tetragonal YScInAl [P4mm] / r2SCAN+D3(BJ)-ATM / V/N 22.5 A^3/atom
alpha-tin, +0.8% [001] uniaxial strain / PET-OMat-S (machine-learned potential) / V/N 36.9 A^3/atom; vs expt.: unstrained Sn (Fd-3m): volume 34.19 Å³/atom (diffraction)
rhombohedral CaLaSe2 [R-3m] / rVV10 / V/N 27.8 A^3/atom
monoclinic HfZr5C [Cm] / r2SCAN / V/N 21.1 A^3/atom
rhombohedral ordered InAs0.8Sb0.2 [R3m] / GFN1-xTB (tight binding) / V/N 29.4 A^3/atom
B2 ruthenium aluminide, -2.4% [001] uniaxial strain / PET-OMAD-S (machine-learned potential) / V/N 13.1 A^3/atom; vs expt.: unstrained RuAl (Pm-3m): volume 13.39 Å³/atom (diffraction)
Ti3Pt3Ge2Pb [I-4m2] / PBEsol / V/N 18.3 A^3/atom
w-aluminum nitride, (10-10) biaxial strain, ε = -2.4% / PET-OMat-S+D3(BJ) (machine-learned potential) / V/N 10.1 A^3/atom; vs expt.: unstrained AlN (P63mc): volume 10.43 Å³/atom (diffraction)
Mg3ZrSc2Pd6 [Immm] / PET-OMAD-S (machine-learned potential) / V/N 16.7 A^3/atom
trigonal Li3Te2 [P-3m1] / PBEsol / V/N 22.5 A^3/atom
cubic cesium hexafluoronickelate(IV) [Fm-3m] / PET-OMat-S (machine-learned potential) / V/N 20.6 A^3/atom
CrB-type tantalum monoboride, (001) biaxial strain, ε = -0.8% / r2SCAN / V/N 11.1 A^3/atom; vs expt.: unstrained TaB (Cmcm): volume 11.21 Å³/atom (diffraction)
NiGe [P213] / AM05 / V/N 12.6 A^3/atom; vs expt.: NiGe (Pnma): volume 13.40 Å³/atom (diffraction)
orthorhombic ordered Sn0.6Ge0.4 [Imm2], under 1 GPa / HSE06 / V/N 29.5 A^3/atom
cubic ordered Mg0.25Zn0.75S [P-43m] / MS2 / V/N 20.3 A^3/atom
Cu7Si [Fm-3m], -0.5% uniaxial strain along [110] / r2SCAN+rVV10 / V/N 11.4 A^3/atom
monoclinic K3Sc3TeSe5 [Cm] / TM / V/N 26.6 A^3/atom
trigonal PtAl [P3m1] / r2SCAN / V/N 15.2 A^3/atom
Ba2Al3Ag [R-3m] / N12 / V/N 24.9 A^3/atom
rhombohedral RbLi2InCl6 [R-3] / r2SCAN / V/N 28.0 A^3/atom
tetragonal Sr2Ca [I4/mmm] / PBEsol / V/N 47.9 A^3/atom
half-Heusler titanium cobalt antimonide / r2SCAN / V/N 16.7 A^3/atom
rhombohedral CdIn2PbO6 [R3] / r2SCAN / V/N 13.3 A^3/atom
Al6P5As [P-4m2], +0.8% uniaxial strain along [001] / GFN1-xTB (tight binding) / V/N 21.5 A^3/atom
CaZn2Sn [Fm-3m] / BEEF-vdW / V/N 22.7 A^3/atom
orthorhombic ordered In0.5Al0.5P0.5Sb0.5 [P2221] / r2SCAN / V/N 27.3 A^3/atom
K2LuTlI6 [R3] / PET-OMAD-S (machine-learned potential) / V/N 44.4 A^3/atom
pirquitasite (silver zinc tin sulfide) [I-4] / r2SCAN / V/N 23.0 A^3/atom
monoclinic ordered MgSnSe1.5Te0.5 [Cm] / LDA / V/N 24.2 A^3/atom
Au2Hg2Sc2TeS5 [P1] / HSE06 / V/N 26.6 A^3/atom
rhombohedral In2Al5P3Sb4 [R3m] / LDA / V/N 26.2 A^3/atom
YNbO4 [P2/c] / PBEsol / V/N 12.0 A^3/atom; vs expt.: YNbO4 (C2/c): volume 12.36 Å³/atom (diffraction)